{"compound": "trigonal PbZnSSe", "space_group": "P3m1", "system": "+3% strain along [0001], no Poisson relaxation", "method": "DFT-LDA", "remark": "without LO-TO splitting", "top optical phonon [cm-1]": 306}
{"compound": "PtSe2", "system": "sheet", "method": "DFT (PBE)", "electron affinity [eV]": 4.37}
{"compound": "cubic AgNbO₃", "system": "at the lattice parameters of NaNbO₃", "method": "BLYP", "theoretical smallest direct gap [eV]": 1.560, "experimental value": "unstrained AgNbO3 (Pbcm): band gap = 2.8 eV (polycrystal, UV-vis absorption)"}
{"compound": "monoclinic TiW", "space_group": "P2₁/m", "system": "(001) in-plane biaxial strain of +1.5%, no out-of-plane cell relaxation", "method": "PET-MAD-S 1.6 (machine-learned potential)", "remark": "without LO-TO splitting", "top optical phonon [cm-1]": 245}
{"compound": "theta-Al₂O₃", "system": "(001) in-plane biaxial strain of -0.8%", "method": "DFT (PBEsol)", "lattice constant a [Å]": 11.73, "lattice constant b [Å]": 2.899, "lattice constant c [Å]": 5.665, "density [g/cm³]": 3.622, "mean distance to the nearest neighbour [Å]": 1.789, "shortest distance from O to its first shell of neighbours [Å]": 1.758, "experimental value": "Al2O3 (C2/m): a = 11.795, b = 2.91, c = 5.621 Å (powder, diffraction structure refinement, on the paper's own axes); unstrained Al2O3 (θ, C2/m): density = 3600 kg/m³ (approximate value)"}
{"compound": "rhombohedral Al₂CS", "space_group": "R3m", "system": "(0001) in-plane biaxial strain of -3.6%", "method": "HSE06@PBE", "theoretical band gap [eV]": 1.53}
{"compound": "orthorhombic ScSn₂TaO₆", "space_group": "Pmm2", "method": "DFT (PBE)", "density [g/cm³]": 6.437, "mean distance to the nearest neighbour [Å]": 2.009, "lattice constant a [Å]": 3.942, "lattice constant b [Å]": 8.022, "lattice constant c [Å]": 4.563, "mean distance from the Sn site to its 6 nearest neighbours [Å]": 2.551}
{"compound": "trigonal Sn₃SeTe₂", "space_group": "P3̄m1", "system": "at 8 gigapascals", "method": "DFT (PBEsol)", "lowest optical phonon at the zone centre (negative if imaginary) [cm⁻¹]": 79.55}
{"compound": "rhombohedral Ag₂TaNbO₆", "space_group": "R3", "system": "(0001) in-plane biaxial strain of +4.5%", "method": "DFT (PBE)", "volume [Å³/atom]": 13.2}
{"compound": "RbSrLaMoO6", "space_group": "F-43m", "method": "MACE-MPA-0 (machine-learned potential)", "lowest optical phonon at the zone centre (negative if imaginary) [cm⁻¹]": -163.0}
{"compound": "tetragonal Ba₂ZrTiO₆", "space_group": "P4/mmm", "system": "at 8 gigapascals", "method": "MACE-MPA-0 (machine-learned potential)", "volume [Å³/atom]": 13.7}
{"compound": "InTaSe4", "space_group": "P-6m2", "method": "r2SCAN+rVV10", "density of states within about 0.2 eV of the Fermi level [states/eV per atom]": 0.771}